Calculated properties

SevenNet-l3i5 (machine-learned potential) predicts that SrAl2TiO6 (R32) has an E_f of -2.79 eV/atom. SevenNet-l3i5+D3(BJ) (machine-learned potential) gives Ba2Hf7Se16 (R-3, rhombohedral) an E_f of -1.37 eV/atom. DFT (PBEsol) gives AlC2V (P6_3mc, hexagonal) an E_f of 0.16 eV/atom. PBE+D3(BJ) predicts that SSnTe (R3m, rhombohedral) has an E_f of -0.12 eV/atom. MACE-MPA-0 (machine-learned potential) predicts that Al2As6B3Ga (P3m1, trigonal) has an E_f of 0.02 eV/atom. DFT (r2SCAN) predicts that As2Cu4Hf3 (P-62m, hexagonal) has an E_f of -0.52 eV/atom. PBE+rVV10L predicts that Zr4Co7Ge6 (Im-3m) (remark: doubtful: it includes the strain energy of another functional's geometry) has an E_f of -0.65 eV/atom. revPBE+D3(BJ) gives 4H-SiC (P63mc) (started as P63mc) (remark: doubtful: it includes the strain energy of another functional's geometry) an E_f of -0.35 eV/atom. In the lab, it shows a formation enthalpy of -66.6 kJ/mol (4H). DFT (PBEsol) predicts that AlN2Y (P3m1, trigonal) has an E_f of -1.31 eV/atom. PET-MAD-S 1.6 (machine-learned potential) gives AlAs5GaIn4P (Cm, monoclinic) an E_f of -0.42 eV/atom. PBE+D3(BJ) predicts that Al4Se3Te3 (P2/m, monoclinic) has an E_f of -0.52 eV/atom. SCAN predicts that PbSn4Te5 (I4/mmm) has an E_f of -0.25 eV/atom. DFT (LDA) gives C2Mo3P4Ti3 (P-3m1, trigonal) (remark: doubtful: it includes the strain energy of another functional's geometry) an E_f of -0.68 eV/atom. DFT (PBEsol) gives SnBi (Cmce) (remark: doubtful: it includes the strain energy of another functional's geometry) an E_f of 0.02 eV/atom. DFT (PBE) predicts that As2BGa (R3m, rhombohedral) has an E_f of 0.04 eV/atom. DFT (PBE) predicts that C4MoTaV2 (C2/m, monoclinic) (remark: doubtful: it includes the strain energy of another functional's geometry) has an E_f of -0.38 eV/atom. r2SCAN+rVV10 gives BaCaO6Ti2 (Pmm2, orthorhombic) (remark: doubtful: it includes the strain energy of another functional's geometry) an E_f of -3.50 eV/atom. DFT (r2SCAN) gives Pb2Se3Sn (Cmmm, orthorhombic) (remark: doubtful: it includes the strain energy of another functional's geometry) an E_f of -0.57 eV/atom. DFT (PBE) gives SnSO5 (Pnma) an E_f of -1.23 eV/atom. DFT (PBEsol) gives Fe2PdTi (P4mm, tetragonal) (remark: doubtful: it includes the strain energy of another functional's geometry) an E_f of -0.22 eV/atom. DFT (PBEsol) predicts that Sn3Zr5 (P6_3/mcm, hexagonal) has an E_f of -0.65 eV/atom. In experiments on Sn3Zr5 (P63/mcm), the formation enthalpy is -569.6 kJ/mol (direct synthesis calorimetry). MACE-MPA-0 (machine-learned potential) gives Mg2O6SnZr (P4/mmm, tetragonal) an E_f of -2.10 eV/atom. DFT (PBEsol) predicts that Ge2NbO8Zr (P-4m2, tetragonal) has an E_f of -2.25 eV/atom. DFT (PBEsol) gives CNTi4V2 (P-3m1, trigonal) an E_f of -0.63 eV/atom. DFT (PBEsol) predicts that Al4As5Ga2Sb (P3m1, trigonal) has an E_f of -0.31 eV/atom. PET-MAD-S 1.6 (machine-learned potential) predicts that AsGaS2Te (Imm2, orthorhombic) (remark: doubtful: it relaxed to a cell whose proportions differ from the given one's by over 8%) has an E_f of -0.21 eV/atom. PET-OMat-S (machine-learned potential) predicts that Bi3GeS7Sb (P3m1, trigonal) (remark: doubtful: it includes the strain energy of another functional's geometry) has an E_f of -0.28 eV/atom. DFT (LDA) predicts that ScAlN2 (P-3m1) has an E_f of -2.16 eV/atom. DFT (r2SCAN) gives Ag5CdGe2 (Pmm2, orthorhombic) an E_f of 0.12 eV/atom. DFT (r2SCAN) predicts that C3Ge2Pb4Sn (P3m1, trigonal) (remark: doubtful: it includes the strain energy of another functional's geometry) has an E_f of 1.03 eV/atom. WC predicts that Hf2MoSi8W (C222, orthorhombic) (remark: doubtful: it includes the strain energy of another functional's geometry) has an E_f of -0.46 eV/atom. MACE-MPA-0 (machine-learned potential) gives CrMoN2 (P-6m2, hexagonal) (remark: not the ground state) an E_f of -0.26 eV/atom.